Simulation summary

rhombohedral TiTa2NbCo8 (R3m) ([0001] axis strained uniaxially by +0.8%) was studied in DFT-PBEsol, where its lattice constant a equals 4.673 Å, its lattice constant c equals 23.12 Å, its density equals 11.10 g/cm³, its mean distance to the nearest neighbour equals 2.450 Å, its shortest distance from Co to its first shell of neighbours equals 2.310 Å and its longest distance from Co to its first shell of neighbours equals 2.364 Å.
Ba4CrO6 (R-3c) was studied in PBE+U, where its lattice constant a equals 10.21 Å and its lattice constant c equals 12.83 Å.
monoclinic GeSi3 (P21/m) (P = 4.5 GPa) was studied in DFT-PBE, where its lattice constant a equals 6.332 Å, its lattice constant b equals 3.832 Å, its lattice constant c equals 6.633 Å, its density equals 3.237 g/cm³, its mean distance to the nearest neighbour equals 2.341 Å and its shortest distance from Ge to its first shell of neighbours equals 2.362 Å.
Within DFT-PBE, tetragonal HfGeSi4N8 (I-4) is found to have a lattice constant a of 6.792 Å, a lattice constant c of 6.696 Å, a density of 5.112 g/cm³ and a mean distance to the nearest neighbour of 1.782 Å.
Within DFT-PBEsol, baddeleyite-type hafnium dioxide (+0.75% (001) biaxial strain) is found to have a lattice constant a of 5.116 Å, a lattice constant b of 5.195 Å, a lattice constant c of 5.214 Å, a density of 10.24 g/cm³, a mean distance to the nearest neighbour of 2.077 Å and a shortest distance from Hf to its first shell of neighbours of 2.046 Å. Measurements on HfO2 (P21/c) find a = 5.117, b = 5.175, c = 5.291 Å (on the paper's own axes). Measurements on unstrained HfO2 (monoclinic, baddeleyite type, P21/c) find a density of 10.108 g/cm³ (298 K, X-ray density).
Within PBE+U, CrP2O7 (P21) is found to have a lattice constant a of 4.802 Å, a lattice constant b of 8.077 Å, a lattice constant c of 6.936 Å and a β of the conventional cell of 105.6 °.
Within DFT-PBE, hexagonal TaNb2Ni9 (P63mc) is found to have a lattice constant a of 4.716 Å and a lattice constant c of 15.52 Å.
monoclinic Sn2GeSiO8 (Pm) (+1% (001) biaxial strain) was studied in DFT-PBE, where its lattice constant a equals 4.600 Å, its lattice constant b equals 3.072 Å, its lattice constant c equals 9.161 Å, its density equals 5.981 g/cm³, its mean distance to the nearest neighbour equals 1.921 Å and its shortest distance from Si to its first shell of neighbours equals 1.769 Å.